DFT results

| compound | space group | system | experiment | functional | remark | result |
|---|---|---|---|---|---|---|
| Nb<sub>4</sub>TiMo | P-3m1, no. 164 | - | - | PBEsol | - | atomic volume 16.8 Å³/atom |
| Na<sub>3</sub>TaS<sub>4</sub> | P-43m, no. 215 | - | - | SOGGA | - | low-frequency dielectric constant 3.1 |
| HfNi<sub>2</sub>P<sub>2</sub> | P-3m1, no. 164 | - | - | LDA | doubtful: the average over energy may be far from the value at the Fermi level itself, and can even change the other way | D(E) averaged from about 0.2 eV below to about 0.2 eV above E<sub>F</sub> 0.708 states/eV per atom |
| Ti | P6/mmm | +2.4% uniaxial strain along [1-100] | - | GFN1-xTB (tight binding) | - | E<sub>strain</sub> 5.576 meV atom⁻¹; uniaxial stress σ (positive in tension) 3.231 GPa |
| MgAl2SeS3 | Cm | - | - | DD-RSH-CAM | - | calculated E<sub>g</sub> 4.28 eV |
| ordered Sn<sub>0.25</sub>Si<sub>0.75</sub> | Cmcm, no. 63 | - | - | SCAN+rVV10 | - | atomic volume 23.2 Å³/atom |
| Rh<sub>2</sub>Cu<sub>3</sub> | I4/mmm, no. 139 | - | - | SOGGA | doubtful | magnetization M 0.15 μ_B/atom |
| GaAl<sub>4</sub>PAs<sub>4</sub> | Imm2, no. 44 | - | - | PET-MAD-S 1.6 (machine-learned potential) | - | G<sub>H</sub> 41.38 GPa; modulus of elasticity (Hill average) 103.5 GPa; ν<sub>H</sub> 0.251; estimated Vickers hardness (empirical correlation) 6.248 GPa; longitudinal acoustic velocity (polycrystalline average) 5.746 km s⁻¹; S-wave velocity of the polycrystalline material 3.313 km s⁻¹ |
| SnSSe | I2<sub>1</sub>2<sub>1</sub>2<sub>1</sub>, no. 24 | - | - | PBEsol+D3 | - | calculated E<sub>g</sub>^dir 1.623 eV |
| SrRh<sub>2</sub>Zn | R-3m, no. 166 | - | - | optPBE-vdW | - | E<sub>f</sub> -0.33 eV/atom |
| HfCo2B2 | I4/mmm | - | - | HSE06 | - | D(E) averaged from about 0.2 eV below to about 0.2 eV above E<sub>F</sub> 0.241 states/eV per atom |
| RhNi<sub>2</sub>Al<sub>3</sub> | P4/mmm, no. 123 | - | - | PBEsol | - | E<sub>f</sub> -0.80 eV/atom |
| In3Al3Sb2As4 | P3m1 | - | - | HSE06 | without LO-TO splitting | highest-frequency Γ mode without LO–TO splitting 372 cm⁻¹ |
| Zn<sub>2</sub>LaPtGa | I4mm, no. 107 | - | - | r2SCAN | - | atomic volume 19.6 Å³/atom |
| Ir<sub>2</sub>ZnGe | Fm-3m, no. 225 | - | - | r2SCAN | doubtful | electron-phonon resistivity at 300 K 16.6 μΩ cm |
| CdZn<sub>3</sub>SeTe<sub>3</sub> | R3m, no. 160 | pressurized to 2 GPa | - | r2SCAN | - | unit-cell edge length a 4.275 Å; lattice constant c 41.84 Å; density 5.793 g cm⁻³; average nearest-neighbor distance 2.568 Å |
| Sc<sub>4</sub>Au<sub>4</sub>Cu<sub>3</sub>Ag | I4mm, no. 107 | - | - | PET-MAD-S 1.6 (machine-learned potential) | - | E<sub>f</sub> -0.57 eV/atom |
| SnCdSe<sub>2</sub> | Pmmn, no. 59 | - | - | HSE06 | - | calculated E<sub>g</sub> 0.52 eV |
| LaAg<sub>2</sub>GeSi | I4mm, no. 107 | under biaxial strain of -1.2% in the (001) plane | - | SevenNet-0 (machine-learned potential) | without LO-TO splitting | highest-frequency Γ mode without LO–TO splitting 324 cm⁻¹ |
| Ga<sub>5</sub>AlAs<sub>4</sub>N<sub>2</sub> | P3m1, no. 156 | - | - | PET-OMAD-S (machine-learned potential) | - | G<sub>H</sub> 34.88 GPa; modulus of elasticity (Hill average) 91.75 GPa; elastic constant C<sub>11</sub> 121.4 GPa; elastic constant C<sub>12</sub> 68.98 GPa; elastic constant C<sub>13</sub> 47.22 GPa; elastic constant C<sub>33</sub> 178.3 GPa |
| BaSrCa<sub>2</sub>Ge<sub>2</sub> | Pmn2<sub>1</sub>, no. 31 | - | - | HSE06 | without LO-TO splitting | highest-frequency Γ mode without LO–TO splitting 191 cm⁻¹ |
| beta-Mg<sub>2</sub>Si | - | pressurized to 1.5 GPa | Mg2Si (cubic, Fm-3m) at ambient pressure: band gap = 0.77 eV | HSE06 | - | calculated E<sub>g</sub> 0.55 eV |
| SrCd<sub>2</sub>O<sub>3</sub> | Immm, no. 71 | - | - | DD-r2SCANH | - | calculated E<sub>g</sub> 2.01 eV |
| Pb<sub>4</sub>Ge<sub>2</sub>SeTe<sub>5</sub> | P3m1, no. 156 | - | - | PET-OMat-S (machine-learned potential) | - | elastic constant C<sub>11</sub> 46.40 GPa; elastic constant C<sub>12</sub> 33.21 GPa; elastic constant C<sub>13</sub> 20.34 GPa; elastic constant C<sub>33</sub> 30.19 GPa; elastic constant C<sub>44</sub> -41.42 GPa |
| GaAl<sub>2</sub>N<sub>3</sub> | P3m1, no. 156 | under biaxial strain of +1% in the (0001) plane | - | PBEsol | without LO-TO splitting | highest-frequency Γ mode without LO–TO splitting 765 cm⁻¹ |
| AgAlSeS | I2<sub>1</sub>2<sub>1</sub>2<sub>1</sub>, no. 24 | - | - | PBEsol | - | E<sub>f</sub> -0.66 eV/atom |
| SrIrNi | Imma | - | - | PBEsol | - | Debye temperature Θ<sub>D</sub> from the average sound velocity 287.1 K |
| InScAl<sub>3</sub>N<sub>5</sub> | R3m, no. 160 | - | - | PET-MAD-S 1.6 (machine-learned potential) | - | lowest zone-centre optic mode frequency (negative when imaginary) 75.81 cm⁻¹ |
| MoIr<sub>2</sub>Cu | P4/mmm, no. 123 | - | - | rev-vdW-DF2 | - | E<sub>f</sub> -0.11 eV/atom |
| ordered Ge<sub>0.5</sub>Si<sub>0.5</sub>C | P-4m2, no. 115 | under biaxial strain of +3% in the (001) plane | - | MACE-MPA-0 (machine-learned potential) | - | atomic volume 11.8 Å³/atom |
| ordered In<sub>0.5</sub>Al<sub>0.5</sub>P | P-4m2, no. 115 | under biaxial strain of -3% in the (100) plane | In0.5Al0.5P (alloy, F-43m): smallest direct gap = 2.69 eV (film, 5 K) | GW (G₀W₀@HSE06) | - | calculated E<sub>g</sub> 1.94 eV |
| Cd3ZnSe4 | R3m | - | - | PET-OMat-S+D3(BJ) (machine-learned potential) | without LO-TO splitting | highest-frequency Γ mode without LO–TO splitting 221 cm⁻¹ |